Computed values

anti-NiAs-type NNb / DFT-r2SCAN / V/N 10.7 Å^3/atom; vs measured: volume = 10.55 Å³/atom (diffraction)
trigonal CrMoN2 in P3m1, no. 156, -1% uniaxial strain along [1-100] / DFT-PBE / V/N 9.2 Å^3/atom
monoclinic C4Hf2NbTa in C2/m, no. 12, +3% biaxial strain in the (001) plane, other dimensions held / DFT-PBEsol / average DOS within approximately ±0.2 eV of the Fermi level 0.316 states/eV per atom / energy relative to the unstrained structure 43.93 meV atom⁻¹ / mean in-plane stress σ∥ (positive = tensile) 18.94 GPa
cubic InN4Ti3 in Pm-3m, no. 221 / DFT (LDA) / incompressibility 277 GPa
trigonal As2GaIn in P3m1, no. 156, on the lattice of InGaSb2 / PET-OMat-S (machine-learned potential) (remark: without LO-TO splitting) / highest phonon wavenumber at q = 0 (without LO–TO splitting) 168 cm⁻¹
monoclinic AlGa5N6 in Cm, no. 8 / PET-OMAD-S (machine-learned potential) / E_form -0.76 eV/atom
monoclinic C2Hf5N3 in C2/m, no. 12, -3% biaxial strain in the (001) plane / DFT-PBE / first-shell C bond distance (max.) 2.295 angstrom / strain along the (001) plane normal 1.656 %
LaZn2Pt3 in Cmmm / DFT-PBEsol / first-shell Pt bond distance (max.) 3.350 angstrom
tetragonal CdO2Sn in P4mm, no. 99, at 0.5 GPa / r²SCAN+D3(BJ) / V/N 16.5 Å^3/atom
orthorhombic CuInO6Sn2 in Amm2, no. 38 / DFT-r2SCAN / net spin moment 0.01 μ_B/atom
rhombohedral Si3Sn in R3m, no. 160, +3% uniaxial strain along [0001] / DFT-PBEsol / lowest optical phonon frequency at Γ (imaginary shown as negative) 79.12 cm⁻¹
cubic GaIn3N4 in P-43m, no. 215 / DFT-PBE / incompressibility 131 GPa